When rock-salt scandium nitride is calculated with DFT-LDA, the ν (Hill average) is 0.190, the longitudinal acoustic velocity (polycrystalline average) is 10.14 km s⁻¹, the S-wave velocity of the polycrystalline material is 6.268 km s⁻¹ and the Θ_D (elastic) is 928.4 K. In the lab, it shows a Debye temperature of 721 K.
When In(Ca) in rhombohedral ordered Sr0.5Ca0.5F2 (space group R-3m) (-1.5% (0001) biaxial strain ({111} of the parent cubic lattice), 1 out of 4 replaced) is calculated with GGA-PBEsol, the net spin magnetisation per cell is 1 μB and the maximum local spin moment is 0.276 μB.
When the (110) surface of WMoSi4 (space group Imma) (7.8 Å film) is calculated with GGA-PBEsol, the surface energy σ is 2.80 J m-2.
When a neutral Ga vacancy (site 2 of 5) in InGa5N6 (space group P1) (24-atom cell) is calculated with GGA-PBEsol (remark: doubtful: it relaxed to a cell whose proportions differ from the given one's by over 8%), the calculated widest band gap in the vicinity of the Fermi level is 0.406 eV and the calculated energy gap between occupied and unoccupied states is 0.000 eV.
When a sheet of monoclinic ordered SnS1.5Se0.5 (space group Cm) (1-layer) is calculated with r2SCAN+D3(BJ) (remark: doubtful), the conduction band minimum below the vacuum level is 5.12 eV.
We ran GGA-PBEsol on the (110) cubic NbNiSi surface (space group F-43m) (thickness t = 7.9 Å) and found that its average distance from each atom to its closest neighbor is 2.369 Å, its film thickness (nucleus to nucleus) is 6.142 Å and its separation of the closest pair of atoms is 2.300 Å.
When Ga(Zn) in rhombohedral ordered Mg0.5Zn0.5GeO3 (space group R3) (1-in-4 replacement) is calculated with GGA-PBE, the cell parameter a is 5.054 Å, the c lattice constant is 14.02 Å, the avg. dopant–NN distance (3 neighbors) is 1.975 Å and the change in average atomic volume is 1.176 %.
We ran MACE-MPA-0 (machine-learned potential) on LuRuB4 (space group Pbam) and found that its atomic volume is 9.9 A^3/atom.
We ran GW (G0W0@PBE) on zinc-blende germanium carbide (space group F-43m) and found that its calculated E_gap is 2.25 eV.
When the (100) surface of TiVO4 (space group Cmmm) (13.0 Å film) is calculated with AM05, the total magnetic moment per atom is 0.17 μB/atom.
When monoclinic Te (tellurium) (space group C2) is calculated with PBE+D3(BJ), the atomic volume is 32.0 A^3/atom. Experimentally, Te (P3121) has a volume of 33.99 Å³/atom (diffraction).
When Ga(Ge) in a sheet of GeS2 (germanium disulfide) (x_Ga = 25%) is calculated with GGA-PBEsol, the work function is 5.85 eV.
When V(Sn)^{×} (next to 3 Ge and 1 Sn) in trigonal Sn3GeSi2 (space group P3m1) (24-site supercell, all Δμ = 0 relative to the elemental phases) is calculated with GGA-PBE (remark: doubtful), the E_f is 2.12 eV.
When rhombohedral CSi7 (space group R3) is calculated with GFN1-xTB (tight binding), the DOS within ~0.4 eV of E_F is 0.218 states/eV per atom.
We ran MS2 on a (110) film of IrAl (t ≈ 11 Å, outermost Al atoms replaced with Pt) and found that its work function is 5.69 eV.
We ran rSCAN on V(Mo)^{×} (site 2 of 2) in hexagonal TiMo3N4 (space group P-6m2) (32-atom simulation cell) and found that its DOS within ~0.4 eV of E_F is 0.398 states/eV per atom.
When a (100)-oriented surface of tetragonal TiAl (titanium aluminide) (space group P4/nmm) (thickness t = 7.0 Å) is calculated with r2SCAN+rVV10, the DOS within ~0.2 eV of E_F is 0.830 states/eV per atom.
We ran GGA-PBE on the (100) monoclinic W2MoSi6 surface (space group C2/m) (thickness t = 15.7 Å) and found that its surface energy σ is 2.42 J m-2.
When monoclinic MgZnCdO3 (space group Cm) is calculated with r²SCAN (remark: doubtful), the ε_∞ (isotropic average) is 4.262 and the zero-frequency electronic refractive index (directional average) is 2.064.
We ran DFT-LDA on a sheet of rhombohedral SnBiSbTe4 (space group R3m) (1-layer) and found that its ionization energy is 5.24 eV.
When a sheet of δ-gallium selenide (space group P63mc) (2-layer slab) is calculated with r2SCAN+D3(BJ), the calculated E_gap is 1.94 eV. Experimentally, GaSe (P63mc) has a band gap of 2.3 eV (film, 3 layers, 77 K, scanning tunnelling spectroscopy).
We ran HSE06@PBE on the (110) surface of 3C-SiC (space group F-43m) (7.7 Å film, hydrogen-capped) and found that its calculated min. direct gap is 3.159 eV. When bulk SiC (cubic, F-43m) is measured, the smallest direct gap is 6.0 eV (300 K).
When rhombohedral antimony (space group R-3m) is calculated with GGA-PBE, the cell parameter a is 4.378 Å and the c lattice constant is 11.55 Å. In the lab, Sb (R-3m) shows a = 4.308, c = 11.274 Å.
We ran DFT-LDA on Sb substituting for Mo in WMoSe4 (space group P-6m2) (under +2.4% of biaxial strain in the (0001) plane, 1 in 4) (remark: doubtful: the moment doesn't fit the electron count, so bands are partly filled on this k-mesh) and found that its net spin magnetisation per cell is 0.592 μB and its maximum local spin moment is 0.153 μB.
When a sheet of monoclinic In3Se2S (space group Cm) (2-layer slab) is calculated with PBE+D3(BJ), the calculated min. direct gap is 1.202 eV.
When a (111) film of Ta (tantalum) (t ≈ 10 Å, outermost Ta atoms replaced with Ti) is calculated with GGA-PBE, the work function is 3.36 eV.
We ran GGA-PBE on a (100)-oriented surface of tetragonal BaHCl (barium hydride chloride) (space group P4/nmm) (thickness t = 4.4 Å) and found that its ionization energy is 5.66 eV.
We ran GGA-PBE on Mg(Sc) in monoclinic Sc2Ti2O7 (space group C2/m) (x_Mg = 16.7%) and found that its net spin magnetisation per cell is 0.999 μB and its maximum local spin moment is 0.147 μB.
We ran HSE on a (001) film of Cu2S (copper(I) sulfide) (t ≈ 8 Å, outermost Cu atoms replaced with Au) and found that its ionization energy is 5.12 eV.
When monoclinic ordered Sn1.5Ge0.5HfN4 (space group Pm) is calculated with GGA-PBEsol, the atomic volume is 16.0 A^3/atom.
When In(As)^{×} (next to 4 In) in rhombohedral ordered In0.5Ga0.25Al0.25As (space group R3m) (32-site supercell, all Δμ = 0 relative to the elemental phases) is calculated with PET-OMat-S (machine-learned potential), the E_f is 1.84 eV.
We ran GGA-PBE on P(C) (next to 4 Si) in trigonal NbSiC2 (space group P3m1) (1-in-16 replacement) and found that its ΔE_sub is 0.26 eV.